MACE-MPA-0 (machine-learned potential) gives ordered GaP0.25As0.25Sb0.5 (#82) (on the lattice of In4PAsSb2) (remark: without LO-TO splitting) an ω_max(Γ) of 243 cm⁻¹.
GGA-PBE predicts that ordered NiSi0.25Ge0.75 (#6) has a distance from germanium to the closest atom in its first coordination shell of 2.347 Å and a distance from Ge to its farthest first-shell neighbor of 2.845 Å.
GGA-PBE predicts that Al2TaBiO8 (#3) has an electron effective mass m* of 0.50 m₀.
GGA-PBEsol predicts that Cu2Se (#166) (remark: doubtful) has an average high-frequency dielectric constant of 14.41. Experimentally, Cu2Se (α, Fm-3m) has an electronic permittivity of 11.6.
GGA-PBE gives In4Ga2P5As (Pm) a volume of 25 A^3/atom.
GGA-PBE gives Pt3NiGeSi3 (#6) (at 12 GPa) a distance from Ge to its farthest first-shell neighbor of 2.718 Å and a dilatation ΔV/V of -6.087 %.
LDA predicts that SnSeS (#1) (-0.5% biaxial strain in the (001) plane) has a calculated E_gap of 0.5 eV. When SnSeS (alloy, P-3m1) is measured, the band gap is 1.59 eV (nanostructure, diffuse reflectance).
GGA-PBEsol predicts that ordered W0.5Mo0.5O3 (#103) (-0.75% uniaxial strain along [001]) has a strain energy Es of 0.487 meV/atom and an axial stress under uniaxial loading (tensile positive) of -1.261 GPa.